Task: estimate the B3LYP result for Ga3Al8BP12 [P1].
Answer: mean atomic volume 20 Å3/atom

Q: What does r2SCAN give for Y₂Rh₃Al₉ [#63]?
A: The mean atomic volume is 17 Å3/atom.

Q: What does PBEsol give for Co2AlSi2 [P-3m1]?
A: The mean atomic volume is 12 Å3/atom.

Q: What does LDA give for Y₅Se₂ [#15]?
A: The mean atomic volume is 26 Å3/atom.

When Ba7B4Se13 (C2/c) is measured, the volume is 28.81 Å³/atom (diffraction).
Task: estimate the r²SCAN+rVV10 result for Ba₇B₄Se₁₃ [#15].
Answer: mean atomic volume 29 Å3/atom

Task: estimate the r²SCANh result for Be15CdSi16As32 [I-4].
Answer: mean atomic volume 19 Å3/atom

When K2ZrO3 (Pnma) is measured, the volume is 18.20 Å³/atom (diffraction).
Q: What does r²SCAN+rVV10 give for K2ZrO3 [Pnma]?
A: The mean atomic volume is 17 Å3/atom.

Q: What does r2SCAN give for Sc₁₀OS₁₃ [#6] (no spin)?
A: The mean atomic volume is 19 Å3/atom.

Task: estimate the r2SCAN result for CsBi₄Se₇ [#12].
Answer: mean atomic volume 35 Å3/atom

Q: What does r²SCAN+U give for RbCuF₄ [#140]?
A: The mean atomic volume is 17 Å3/atom.

Q: What does r2SCAN give for BaIr₂O₆ [#146]?
A: The mean atomic volume is 15 Å3/atom.

Task: estimate the r²SCAN+rVV10 result for K₂MgCl₄ [#139].
Answer: mean atomic volume 27 Å3/atom

Measurements on Y5Ge4 (Pnma) find a volume of 24.04 Å³/atom (298 K, diffraction).
Task: estimate the r2SCAN result for Y₅Ge₄ [#64].
Answer: mean atomic volume 24 Å3/atom

Task: estimate the r2SCAN result for Mn₅Fe₅Si₆ [#38] (no spin).
Answer: mean atomic volume 11 Å3/atom

In experiments on Pt3Te4 (R-3m), the volume is 23.21 Å³/atom (diffraction).
Q: What does vdW-DF-cx give for mitrofanovite Pt₃Te₄?
A: The mean atomic volume is 23 Å3/atom.

Q: What does HSE06 give for Ag₄Zn₇In₄SnTe₁₆ [#82]?
A: The mean atomic volume is 32 Å3/atom.

Q: What does r²SCAN+rVV10 give for MgPdZn₂ [#225]?
A: The mean atomic volume is 15 Å3/atom.

Measurements on Rb2CuVS4 (Fddd) find a volume of 26.55 Å³/atom (293 K, diffraction).
Task: estimate the r2SCAN result for Rb₂CuVS₄ [#70].
Answer: mean atomic volume 27 Å3/atom

Task: estimate the r2SCAN result for NaSr₂ [#12].
Answer: mean atomic volume 50 Å3/atom

Q: What does HSE06+D3 give for HfSeS [#156]?
A: The mean atomic volume is 22 Å3/atom.

Experiment gives BaAgAs (P63/mmc) a volume of 27.32 Å³/atom (diffraction).
Q: What does r2SCAN give for BaAgAs [#194]?
A: The mean atomic volume is 28 Å3/atom.

Task: estimate the r2SCAN result for Ti₂NbC₃ [#62].
Answer: mean atomic volume 11 Å3/atom

Task: estimate the r2SCAN result for ThRhSi₃ [#107].
Answer: mean atomic volume 18 Å3/atom

Q: What does r²SCAN+U give for MnSiF₆ (manganese hexafluorosilicate) [#148]?
A: The mean atomic volume is 12 Å3/atom.

Q: What does r2SCAN give for Nb₄AlGeC₂ [#187]?
A: The mean atomic volume is 14 Å3/atom.

As measured, Na6MnTe4 (P63mc) has a volume of 31.36 Å³/atom (diffraction).
Task: estimate the r²SCAN+rVV10 result for Na6MnTe4 [P63mc].
Answer: mean atomic volume 30 Å3/atom

Q: What does r2SCAN give for FeB₂O₄ [#60]?
A: The mean atomic volume is 10 Å3/atom.

Q: What does r2SCAN give for Ga₁₄AlTiO₂₄ [#1]?
A: The mean atomic volume is 11 Å3/atom.

Q: What does r2SCAN give for Ba₂Ir₃O₉ [#197]?
A: The mean atomic volume is 15 Å3/atom.

In experiments on Ag2SiO3 (P212121), the volume is 13.35 Å³/atom (diffraction).
Task: estimate the r²SCAN+rVV10 result for Ag2SiO3 [P212121].
Answer: mean atomic volume 13 Å3/atom

Task: estimate the r2SCAN result for Ba₇Zn₈Hf(CO₃)₈F₁₆ [#1].
Answer: mean atomic volume 13 Å3/atom

Task: estimate the r2SCAN result for Y₃MgAl₂ [#164].
Answer: mean atomic volume 24 Å3/atom